Computed values

2H-Ag
functional: PBEsol
density of states within about 0.2 eV of the Fermi level: 0.285 states/eV per atom

NbTiSe4 (Pmn2_1, #31)
functional: PBEsol
volume: 21.0 Å³ per atom

WMo3S2Se6 (Cm, #8)
functional: PBEsol
calculated smallest direct gap: 1.271 eV

PbZnSeTe (P3m1)
functional: PBE
lowest optical phonon at the zone centre (negative if imaginary): 45.28 cm⁻¹

NaLiTa2O6 (Fm-3m), at 2.5 GPa
functional: PBEsol
volume: 12.1 Å³ per atom

Ta2Nb2CN3 (P4/mmm, #123)
functional: r²SCAN
density of states within about 0.2 eV of the Fermi level: 0.455 states/eV per atom

Fe3Co2Ni2 (Cm)
functional: MACE-MPA-0 (machine-learned potential)
remark: without LO-TO splitting
highest zone-center phonon: 269 cm⁻¹

beta-Hg2MoO4 (P2_1/c, #14), uniaxial strain ε = +2.4% along [001]
functional: r2SCAN+D3(BJ)
calculated smallest direct gap: 2.144 eV

MoSSe (Cm)
functional: PBE+D3(BJ)
lattice constant a: 25.51 Å
lattice constant b: 3.212 Å
lattice constant c: 5.559 Å
density: 6.182 g/cm³
mean distance to the nearest neighbour: 2.441 Å
β of the conventional cell: 102.5 °

rutile FeF2, constrained to the MnF2 lattice
functional: PBEsol
largest spin moment on one atom: 3.327 μB
experiment: unstrained FeF2 (rutile, P42/mnm): ordered moment = 4.05 μB (powder, for Fe, neutron diffraction)

MnCo (R-3m, #166), uniaxial strain ε = -2% along [11-20]
functional: PBE
density of states within about 0.4 eV of the Fermi level: 1.611 states/eV per atom
spin polarisation near the Fermi level: 3.88 %
largest spin moment on one atom: 0.482 μB
energy relative to the unstrained cell: 5.214 meV/atom
uniaxial stress, positive in tension: -7.895 GPa

vacancy-ordered double perovskite K2PtBr6 (Fm-3m, #225)
functional: revPBE
formation energy: -1.00 eV per atom
experiment: formation enthalpy = -1021.3 kJ/mol (298 K)

WNb3S7Se (P3m1, #156)
functional: GFN1-xTB (tight binding)
remark: without LO-TO splitting
highest zone-center phonon: 433 cm⁻¹

Ga3P2As (Cc, #9), biaxial ε_∥ = -1%, (001) plane
functional: GLLB-SC
hole mass (harmonic mean over directions): 0.212 m_e

HfWC (P3m1, #156)
functional: PBEsol
formation energy: -0.47 eV per atom

ordered Ta0.5Nb0.5N (P3m1, #156)
functional: PET-OMAD-S (machine-learned potential)
volume: 10.5 Å³ per atom

Cu2FeSnS4 (Fmm2, #42), uniaxial strain ε = +1% along [100]
functional: PBEsol
magnetic moment: 0.00 μB per atom

Mo2RhPt (Pmm2, #25), biaxial ε_∥ = -0.8%, (100) plane
functional: PBEsol
longest distance from Mo to its first shell of neighbours: 2.800 Å
strain normal to the (100) plane: 1.038 %

rorisite (CaFCl) (P4/nmm, #129), biaxial ε_∥ = +3.6%, (100) plane
functional: PBE
lattice constant c: 7.209 Å
density: 2.820 g/cm³
mean distance to the nearest neighbour: 2.555 Å
shortest distance from F to its first shell of neighbours: 2.328 Å
longest distance from F to its first shell of neighbours: 2.442 Å
strain normal to the (100) plane: -2.230 %
experiment: unstrained CaFCl (PbFCl type, P4/nmm): c = 6.809 Å

SnCuO2 (P4mm)
functional: LDA
remark: doubtful
density of states within about 0.2 eV of the Fermi level: 0.422 states/eV per atom

VN (P-6m2, #187), constrained to the TaN lattice
functional: vdW-DF-cx
remark: doubtful
density of states within about 0.2 eV of the Fermi level: 0.183 states/eV per atom

ScPb2TaO6 (Amm2), -1% biaxial strain in the (001) plane
functional: PBE
volume: 14.0 Å³ per atom

Sc2InN3 (P-3m1, #164)
functional: r2SCAN+D3(BJ)
remark: without LO-TO splitting
highest zone-center phonon: 641 cm⁻¹

BN (F-43m)
functional: r2SCAN+rVV10
density: 3.502 g/cm³
mean distance to the nearest neighbour: 1.563 Å
lattice constant a: 3.611 Å
shortest distance from B to another atom: 1.563 Å
experiment: density = 3.48 g/cm³ (cubic, theoretical full density), a = 3.615 Å (cubic (fcc))